Computed values

Ge3Bi2S6 (space group R3m), neutral S vacancy (site 1 of 6), 33-atom cell
functional: r2SCAN+SOC
N(E) within ~0.4 eV of E$_{F}$: 0.227 states/eV per atom

Sr$_{4}$Pd$_{3}$Au$_{5}$Sn$_{2}$Ge$_{6}$ (space group Fmm2)
functional: PBEsol
V/N: 21 Å3/atom

Co$_{4}$Pt$_{3}$Ni(010) slab (space group Immm), film thickness 9.3 Å
functional: PBEsol
γ$_{surf}$: 2.6 J m⁻²

CuInTe$_{2}$ (copper indium telluride) (space group I$\bar{4}$2d)
functional: DD-r2SCANH
calculated maximum bandgap in the neighbourhood of the Fermi energy: 0.894 eV
calculated gap between the highest occupied and lowest unoccupied levels: 0.894 eV
expt.: band gap 0.95 eV

ZrSnS2Te2 (space group P3m1), Sb substituting for Sn (next to 6 Te), 1 in 8
functional: HSE06
N(E) within ~0.4 eV of E$_{F}$: 0.258 states/eV per atom

Mn$_{2}$AuC(11$\bar{2}$0) slab (space group R$\bar{3}$m), film thickness 4.3 Å
functional: PBEsol+DMFT
largest long-lived d-shell local moment in the paramagnetic state: 3.134 Bohr magnetons
largest unscreened (instantaneous) d-shell local moment: 3.383 Bohr magnetons

AlN (space group P42/mnm), (110) surface, 5.6 Å film
functional: r2SCAN
calculated VBM–CBM gap: 2.2 eV
expt.: bulk AlN (phase not stated): band gap 6.2 eV (298 K, second group's measurement, ±0.1 eV, optical absorption)

Mg$_{3}$MnN$_{3}$ (space group P3), neutral vacant manganese site, 42-atom host supercell
functional: MGGAC
remark: doubtful: the moment doesn't fit the electron count, so bands are partly filled on this k-mesh
calculated maximum bandgap in the neighbourhood of the Fermi energy: 0.643 eV
calculated gap between the highest occupied and lowest unoccupied levels: 0.000 eV

ZrTiTe$_{2}$Se$_{2}$ (space group P2/m)
functional: r2SCAN+D3(BJ)
mass density: 5.769 g cm⁻³
average distance from each atom to its closest neighbor: 2.657 Å
lattice parameter a: 6.530 Å
lattice constant b: 3.772 Å
c-axis lattice parameter: 12.91 Å
angle β between the conventional lattice vectors a and c: 90.06 degrees

Mg$_{3}$Rh$_{2}$NiIn$_{3}$(10$\bar{1}$0) slab (space group P$\bar{6}$2m), film thickness 13.1 Å
functional: r2SCAN
workfunction: 4.1 eV

NaLuSe2 (space group R-3m), (11-20) surface, 8.0 Å film
functional: LDA
conduction band minimum below the vacuum level: 3.2 eV

Ba$_{2}$Sr$_{4}$MgIn (space group P4mm)
functional: r2SCAN
V/N: 48 Å3/atom

CaI$_{2}$ (calcium iodide) (space group R$\bar{3}$m), selenium replacing iodine, 1 of 24 replaced
functional: LDA
total spin magnetic moment of the cell: 1 Bohr magnetons

MgSc$_{3}$Fe$_{2}$(110) slab (space group P4/mmm), film thickness 6.6 Å
functional: PET-OMat-S (machine-learned potential)
γ$_{surf}$: 1.4 J m⁻²

Ti$_{5}$Ge$_{3}$N (space group P6$_{3}$/mcm), neutral vacant titanium site (8-fold site), 36-atom host supercell
functional: r2SCAN
N(E) within ~0.4 eV of E$_{F}$: 0.590 states/eV per atom

ScOI (scandium oxyiodide) (space group C2/m), sheet, 2-layer-thick film
functional: LAK
ionization potential (IP): 6.0 eV

YScInN$_{3}$ (space group P2/m), oxygen replacing nitrogen (next to 3 In, 1 Sc and 2 Y), 1 of 12 replaced
functional: HSE06
substitution energy E$_{sub}$: -2.4 eV

V2FeGa (space group Ama2)
functional: LDA
calculated VBM–CBM gap: 0.0 eV

ZnInGaSe$_{3}$Te (space group P1), neutral interstitial selenium, 35-atom host supercell
functional: r2SCAN
largest displacement magnitude among host-lattice atoms: 0.840 Å

MgPb$_{4}$S$_{4}$Se (space group Cm)
functional: MN15
calculated maximum bandgap in the neighbourhood of the Fermi energy: 2.109 eV
calculated gap between the highest occupied and lowest unoccupied levels: 2.109 eV

Ti$_{6}$Ru$_{5}$Ir(001) slab (space group Immm), film thickness 12.9 Å
functional: HISS
remark: doubtful: it includes the strain energy of another functional's geometry
γ$_{surf}$: 3.1 J m⁻²

BiIn$_{2}$SbTe$_{6}$ (space group Pm), sheet, 1 monolayer
functional: EV93
remark: doubtful
conduction band minimum below the vacuum level: 4.1 eV

TiMnGaC (space group P$\bar{6}$m2)
functional: r2SCAN
N(E) within ~0.4 eV of E$_{F}$: 0.603 states/eV per atom
largest local magnetic moment (spin contribution): 2.288 Bohr magnetons

La$_{2}$NiGa$_{10}$ (space group I4/mmm), neutral vacant gallium site (site 1 of 4), 26-atom simulation cell, with respect to the elemental phases
functional: LDA
remark: doubtful: it includes the strain energy of another functional's geometry
defect formation enthalpy ΔH$_{f}$: 0.7 eV

BaAuGa$_{2}$, (11-20) film, film thickness ~9 Å, plane indexed on the ordered lattice
functional: LDA
workfunction: 2.9 eV

CuF3 (space group C2/m), sheet, 2 layers
functional: HISS
conduction band minimum below the vacuum level: 8.2 eV

MgV$_{2}$Pd$_{9}$ (space group P4/mmm), neutral vacant magnesium site, 48-atom simulation cell, with respect to the elemental phases
functional: r2SCAN
defect formation enthalpy ΔH$_{f}$: 3.2 eV

Sc6SiGe2Br6 (space group C2/m)
functional: r2SCAN+D3(BJ)
mass density: 4.177 g cm⁻³
average distance from each atom to its closest neighbor: 2.722 Å
lattice parameter a: 6.656 Å
lattice constant b: 11.53 Å
c-axis lattice parameter: 9.813 Å
angle β between the conventional lattice vectors a and c: 103.1 degrees

Sr$_{3}$BiO$_{6}$ (space group R$\bar{3}$)
functional: HSE06
single-crystal elastic constant C33: 119.8 GPa
single-crystal elastic constant C44: 26.25 GPa
Voigt-Reuss-Hill Poisson ratio ν$_{VRH}$: 0.323

LiSiGeAs$_{3}$ (space group Cc)
functional: LDA
N(E) within ~0.4 eV of E$_{F}$: 0.116 states/eV per atom

MgCuP (space group F-43m)
functional: HSE06
enthalpy of formation: -0.5 eV atom⁻¹

Sn$_{2}$SO$_{3}$ (space group R$\bar{3}$m)
functional: r2SCAN
m$_{e}$*: 0.30 m_0